First-principles data

cubic GdPtHgMg intermetallic (F4̄3m, No. 216) was studied in PBEsol, where its DOS near E_F (about ±0.2 eV) equals 0.612 states/eV per atom, its mean carrier speed at the Fermi energy equals 6.622 10⁵ m/s, its spin polarisation of the electronic states near the Fermi level equals -5.28 % and its largest local magnetic moment (spin contribution) equals 6.983 μ_B.

Within SCAN, tetragonal zirconium titanium molybdenum nitride (Zr₂TiMoN₄) (I4̄m2, No. 119) (+2% biaxial strain in the (001) plane) is found to have a DOS near E_F (about ±0.2 eV) of 0.558 states/eV per atom.

Ti4AlC2As (P-6m2) (+1% uniaxial strain along [1-100]) was studied in r²SCAN, where its DOS near E_F (about ±0.2 eV) equals 0.524 states/eV per atom, its elastic strain energy equals 0.558 meV/atom and its stress along the uniaxial loading direction (positive for tension) equals 1.699 GPa.

Within PBEsol, orthorhombic platinum nickel germanide (PtNiGe₂) (Pmc2₁, No. 26) (-1.2% uniaxial strain along [010]) is found to have a DOS near E_F (about ±0.2 eV) of 0.268 states/eV per atom, an elastic strain energy of 1.006 meV/atom and a stress along the uniaxial loading direction (positive for tension) of -1.734 GPa.

Within optB88-vdW, hexagonal SSeZr (P6̄m2, No. 187) (remark: doubtful) is found to have a DOS near E_F (about ±0.2 eV) of 0.192 states/eV per atom.

Cr2SeTe (P4mm) (+2.4% uniaxial strain along [100], other dimensions held) was studied in LDA, where its DOS near E_F (about ±0.2 eV) equals 0.931 states/eV per atom, its mean carrier speed at the Fermi energy equals 2.044 10⁵ m/s, its spin polarisation of the electronic states near the Fermi level equals 40.90 % and its largest local magnetic moment (spin contribution) equals 0.377 μ_B.

Within RPBE, trigonal CNNbTa (P3m1, No. 156) (-1.2% uniaxial strain along [0001]) is found to have a DOS near E_F (about ±0.2 eV) of 0.504 states/eV per atom and a mean carrier speed at the Fermi energy of 3.815 10⁵ m/s.

orthorhombic titanium iron hydride (TiFeH₂) (Pmma, No. 51) was studied in PBE, where its DOS near E_F (about ±0.2 eV) equals 0.715 states/eV per atom, its spin polarisation of the electronic states near the Fermi level equals -13.06 %, its largest local magnetic moment (spin contribution) equals 1.005 μ_B and its structural energy difference relative to the Cmmm form equals 29.82 meV/atom.

Within r²SCAN, trigonal Al₂Mo intermetallic (P3̄m1, No. 164) is found to have a DOS near E_F (about ±0.2 eV) of 0.544 states/eV per atom and a mean carrier speed at the Fermi energy of 4.371 10⁵ m/s.

cubic Ni₂CuSn intermetallic (Fm3̄m, No. 225) (+2.4% uniaxial strain along [111], other dimensions held) was studied in PBE, where its DOS near E_F (about ±0.2 eV) equals 0.579 states/eV per atom, its mean carrier speed at the Fermi energy equals 5.886 10⁵ m/s, its elastic strain energy equals 5.613 meV/atom and its stress along the uniaxial loading direction (positive for tension) equals 5.470 GPa.

Within PBE, trigonal MoNbS₃Se (P3m1, No. 156) (+1% uniaxial strain along [1-100], other dimensions held) is found to have a DOS near E_F (about ±0.2 eV) of 0.450 states/eV per atom.

hexagonal nickel(II) selenide (-1% biaxial strain in the (0001) plane) was studied in PBEsol, where its DOS near E_F (about ±0.2 eV) equals 0.612 states/eV per atom, its elastic strain energy equals 2.077 meV/atom and its direction-averaged in-plane stress σ_ip (positive for tension) equals -2.205 GPa.

cubic ruthenium silicide (RuSi₂) (Fm3̄m, No. 225) was studied in LAK, where its DOS near E_F (about ±0.2 eV) equals 0.686 states/eV per atom and its mean carrier speed at the Fermi energy equals 6.186 10⁵ m/s.

delta-niobium mononitride was studied in PW91 (remark: doubtful), where its DOS near E_F (about ±0.2 eV) equals 0.462 states/eV per atom.

Within PBE, tetragonal CGeSi₂ (P4̄m2, No. 115) (-0.8% uniaxial strain along [110]) is found to have a DOS near E_F (about ±0.2 eV) of 0.203 states/eV per atom, a mean carrier speed at the Fermi energy of 5.005 10⁵ m/s, an elastic strain energy of 0.450 meV/atom and a stress along the uniaxial loading direction (positive for tension) of -1.163 GPa.

Within BLYP, bcc Fe (Im-3m) is found to have a DOS near E_F (about ±0.2 eV) of 1.017 states/eV per atom, a mean carrier speed at the Fermi energy of 3.896 10⁵ m/s, a spin polarisation of the electronic states near the Fermi level of 41.57 %, a G_H of 62.71 GPa, a Hill Young's modulus E_H of 166.5 GPa and a c11 of 233.1 GPa. As measured, it has a shear modulus of 82 GPa (α, 293 K), a Young's modulus of 205 GPa (polycrystal, mean of compiled measurements) and a C11 of 226 GPa (α, 298 K).